DFT results

crystal  symmetry  system  experiment  theory  remark  result
CaGe2As2  R-3m  sheet, 2 monolayers  -  rVV10  -  theoretical band-gap energy 0.2 eV
(110) Al5CuNi3Ir surface  P4mm  4.1-Å-thick slab  -  r²SCAN+rVV10  -  surface energy per unit area 2.0 J/m2
Cd2AgCu3Ge2S2Te6  P1  -  -  PBEsol  -  E_mix (ref. Cu2CdGeSTe3 and Ag2CdGeSTe3, both Cm) 2.412 meV per atom
(010) MnAgBr3 surface  C2/m  12.2-Å-thick slab  -  HSE06  -  electron affinity χ 3.7 eV
(110) Bi4Y5S surface  I4/m  6.8-Å-thick slab  -  HSEsol  -  density of electronic states g(E) within roughly 0.2 eV on either side of the Fermi level 0.378 states/eV per atom
NiMn3Ta2  P63/mmc  -  -  r²SCAN  doubtful: a missing or small moment may come from starting with too little spin, or none  ΔH_f -0.1 eV per atom
(100) NbTaHf2Ge2 surface  Immm  3.8-Å-thick slab  -  HSE06  -  workfunction 3.9 eV
HgAg2GeSe2Te2  C2  Hg-site Cd, on 1 of 4 sublattice sites  -  SevenNet-0 (machine-learned potential)  -  energy of substitution -0.7 eV
ZnHg4Cd3S8  Pm  neutral Cu interstitial defect, 32-atom supercell, elemental reference states  -  SOGGA  doubtful: it includes the strain energy of another functional's geometry  energy of formation 1.3 eV
rock-salt HfN  Fm-3m  Ni substituting for Hf, 1 in 16  -  r²SCAN-L  -  density of electronic states g(E) within roughly 0.4 eV on either side of the Fermi level 0.290 states/eV per atom
(010) Mo2WGe6 surface  Immm  4.1-Å-thick slab  -  r²SCAN  -  workfunction 4.6 eV
(110) Ag2MgTeSe4 surface  Imma  8.3-Å-thick slab  -  r²SCAN  doubtful: it includes the strain energy of another functional's geometry  surface energy per unit area 0.3 J/m2
(010) Al7Co2Fe2 surface  C2/m  11.1-Å-thick slab  -  HSE03  doubtful: it includes the strain energy of another functional's geometry  surface energy per unit area 1.8 J/m2
Al2Ni2PtRu  -  (110) film, thickness ≈ 8 Å, Ag substituted for the outermost Al  -  PBEsol  -  density of electronic states g(E) within roughly 0.2 eV on either side of the Fermi level 1.029 states/eV per atom; spin polarization near E_F -3.27 %; largest on-site spin moment 0.379 μB
(110) AlZnPdTi surface  F-43m  4.4-Å-thick slab  -  HSE06  -  workfunction 4.3 eV
Cd2ZnSe3  P31m  -  Cd2ZnSe3 (alloy, P63mc): band gap 1.99 eV (295 K, photoluminescence)  HSE06  -  theoretical largest spacing between adjacent energy levels near the Fermi level 1.708 eV; theoretical energy gap between occupied and unoccupied states 1.708 eV